Simulation summary

| Compound | Space group | System | Functional | Remark | Result | experiment |
|---|---|---|---|---|---|---|
| Y$_{2}$ZrC$_{2}$N | C2/m | - | DFT (LDA) | doubtful: it includes the strain energy of another functional's geometry | mixing energy relative to Y$_{2}$ZrN$_{3}$ and Y$_{2}$ZrC$_{3}$ in the P$\bar{3}$m1 structure 1.886 meV/atom | - |
| Ir5Pt3 | P4/mmm | at 7.5 GPa | DFT-PBEsol | - | mean atomic volume 14 A^3/atom | - |
| Ga$_{2}$Se$_{5}$ | I4/m | - | DFT (r2SCAN) | - | mean high-frequency relative permittivity 9.169; n$_{avg}$ (long-wavelength limit, mean over directions) 3.028 | - |
| YRu$_{2}$GeSi | I4mm | - | AM05 | - | formation enthalpy -0.8 eV per atom | - |
| CsNaAuBi | Ama2 | - | DFT-PBEsol | - | formation enthalpy -0.3 eV per atom | - |
| ScZrN | P$\bar{6}$m2 | +1.5% biaxial strain in the (11-20) plane, other dimensions held | DFT-PBEsol | without LO-TO splitting | maximum zone-center phonon frequency (no LO-TO splitting) 541 cm⁻¹ | - |
| AlGa$_{3}$SiO$_{8}$ | Cm | - | DFT-PBEsol | - | transverse sound velocity v$_{t}$ of the polycrystalline aggregate 4.298 km/s; Debye temperature Θ$_{D}$ from the average sound velocity 656.9 K | - |
| MgSn2Te3 | P-3m1 | - | TM | - | mean atomic volume 30 A^3/atom | - |
| Sr$_{6}$HfO$_{8}$ | Fm$\bar{3}$m | - | DFT-PBEsol | - | formation enthalpy -3.0 eV per atom | - |
| Ti3Au2NiInAl2 | Amm2 | - | optPBE-vdW | - | mean atomic volume 17 A^3/atom | - |
| Nb5Mo3 | P4/mmm | - | DFT (r2SCAN) | - | a-axis length 3.232 Å; unit-cell parameter c 13.01 Å; mass per unit volume 9.193 g/cm^3; average nearest-neighbour interatomic distance 2.773 Å; minimum first-shell coordination distance d$_{min}$ of Mo 2.762 Å; maximum first-shell bond length around molybdenum 2.803 Å | - |
| C$_{2}$BiO$_{3}$ | C2/m | - | r²SCAN+D3(BJ) | - | calculated E$_{g}$ 2.5 eV | - |
| Mg$_{2}$IrSi$_{2}$ | P4/mbm | - | DFT-PBEsol | - | formation enthalpy -0.5 eV per atom | - |
| In2Te5 | I4/m | - | PET-OMAD-S (machine-learned potential) | - | elastic tensor component C$_{44}$ 14.63 GPa; Voigt-Reuss-Hill Poisson ratio ν$_{VRH}$ 0.214; aggregate compressional wave velocity V$_{P}$ 2.648 km/s; transverse sound velocity v$_{t}$ of the polycrystalline aggregate 1.598 km/s; Debye temperature Θ$_{D}$ from the average sound velocity 163.8 K | - |
| Cu2HgGeSe2Te2 | Fmm2 | - | DFT (r2SCAN) | - | lowest Γ-point phonon frequency excluding acoustic modes (imaginary reported as negative) 28.37 cm⁻¹ | - |
| SnCdS$_{2}$ | C2 | - | DFT-PBEsol | - | compression modulus 31 GPa | - |
| ZrCr$_{2}$SiC$_{4}$ | P3m1 | - | AM05 | - | formation enthalpy 0.3 eV per atom | - |
| BaFeRhP$_{2}$ | I$\bar{4}$m2 | +1% uniaxial strain along [001], other dimensions held | hybrid DFT (HSE06) | - | lowest Γ-point phonon frequency excluding acoustic modes (imaginary reported as negative) 83.78 cm⁻¹ | - |
| zinc blende AlAs | - | +1% biaxial strain in the (111) plane, other dimensions held | DFT (r2SCAN) | - | average nearest-neighbour interatomic distance 2.467 Å; minimum first-shell coordination distance d$_{min}$ of Al 2.467 Å; maximum first-shell bond length around aluminum 2.477 Å | - |
| gamma′-Ni3Al | Pm-3m | +1% uniaxial strain along [001] | PET-OMat-S (machine-learned potential) | - | E$_{strain}$ 0.421 meV/atom; uniaxial normal stress (compression negative) 1.245 GPa | - |
| Au$_{2}$Ga | P6$_{3}$/mmc | - | hybrid DFT (HSE06) | - | mean atomic volume 19 A^3/atom | Au2Ga (Cmc21): volume = 16.81 Å³/atom (diffraction) |
| LuScTe$_{2}$BrCl | Pmm2 | - | HSE06+D3 | - | calculated lowest direct bandgap 1.702 eV | - |
| Hf$_{2}$TiSe$_{3}$Te$_{3}$ | P3m1 | - | WC | - | electronic density of states near the Fermi level (within about 0.2 eV) 0.292 states/eV per atom | - |
| BaBO$_{3}$ | P1 | - | mBEEF | - | average electron effective mass 1.07 mₑ | - |
| In$_{3}$AlGa$_{2}$Sb$_{6}$ | P31m | - | mBJ | - | average electron effective mass 0.05 mₑ | - |
| Ta3W2Ru | Cmm2 | - | DFT (r2SCAN) | - | mean atomic volume 16 A^3/atom | - |
| ZrTiSe$_{2}$Te$_{2}$ | P3m1 | +0.5% uniaxial strain along [11-20] | r²SCAN+D3(BJ) | without LO-TO splitting | maximum zone-center phonon frequency (no LO-TO splitting) 281 cm⁻¹ | - |
| Zn$_{2}$Ga$_{2}$Sn$_{2}$BiSb$_{5}$ | C2 | - | DFT (r2SCAN) | - | a-axis length 6.318 Å; lattice constant b 18.79 Å; unit-cell parameter c 6.318 Å; mass per unit volume 5.869 g/cm^3; average nearest-neighbour interatomic distance 2.691 Å; β angle of the conventional unit cell 90.37 degrees | - |
| LiCd2GaO4 | I-42m | on the lattice of LiZn2GaO4 | hybrid DFT (HSE06) | - | average nearest-neighbour interatomic distance 1.882 Å; average distance from the Cd site to its 4 nearest neighbors 2.087 Å | - |
| Sb$_{2}$Se$_{5}$ | Fdd2 | - | hybrid DFT (HSE06) | - | calculated lowest direct bandgap 2.073 eV | - |
| Al3BSb4 | R3m | - | DFT-PBEsol | - | formation enthalpy 0.1 eV per atom | - |
| Pb2Cd3S3Te2 | R3m | - | DFT-PBEsol | without LO-TO splitting | maximum zone-center phonon frequency (no LO-TO splitting) 259 cm⁻¹ | - |